1. rock-salt CaO: revTPSS (remark: without LO-TO splitting) highest Γ-point phonon frequency 277 cm-1; vs experiment: highest zone-centre phonon = 311 cm⁻¹
2. Ti₃GeC₂ [P6₃/mmc, No. 194]: DFT-LDA (remark: without LO-TO splitting) highest Γ-point phonon frequency 692 cm-1; vs experiment: highest zone-centre phonon = 664 cm⁻¹ (highest Raman-active mode, A1g, Raman spectroscopy)
3. AlSb [F4̄3m, No. 216]: MS2 (remark: without LO-TO splitting) highest Γ-point phonon frequency 323 cm-1; vs experiment: highest zone-centre phonon = 319 cm⁻¹ (infrared reststrahlen reflectivity)
4. wurtzite GaN [P6₃mc, No. 186]: OFR2 (remark: without LO-TO splitting) highest Γ-point phonon frequency 677 cm-1; vs experiment: highest zone-centre phonon = 692 cm⁻¹ (300 K, inelastic x-ray scattering)
5. monoclinic CuO [C2/c, No. 15]: BLYP (remark: without LO-TO splitting) highest Γ-point phonon frequency 503 cm-1; vs experiment: highest zone-centre phonon = 633.5 cm⁻¹ (monoclinic tenorite, powder, in situ Raman)
6. Cs₂AgBiBr₆ double perovskite: r2SCAN+D3 (remark: without LO-TO splitting) highest Γ-point phonon frequency 180 cm-1; vs experiment: highest zone-centre phonon = 175 cm⁻¹ (single crystal, Raman spectroscopy at 532 nm)
7. 211 MAX phase V₂AlC: BEEF-vdW (remark: without LO-TO splitting) highest Γ-point phonon frequency 692 cm-1
8. Cs₂HfF₆ [P3̄m1, No. 164]: AM05 (remark: without LO-TO splitting) highest Γ-point phonon frequency 576 cm-1